- Ba₂PtCu (R3m, no. 160): DFT (PBEsol) enthalpy of formation -0.42 eV atom⁻¹
- CuCrTe2 (R-3m): MACE-MPA-0 (machine-learned potential) enthalpy of formation -0.03 eV atom⁻¹
- CoVSe3 (P21/m): MACE-MPA-0 (machine-learned potential) enthalpy of formation -0.51 eV atom⁻¹
- RhGe (Pnma, no. 62): DFT (PBEsol) enthalpy of formation -0.59 eV atom⁻¹ [experimental value: formation enthalpy -113.8 kJ/mol (direct synthesis calorimetry)]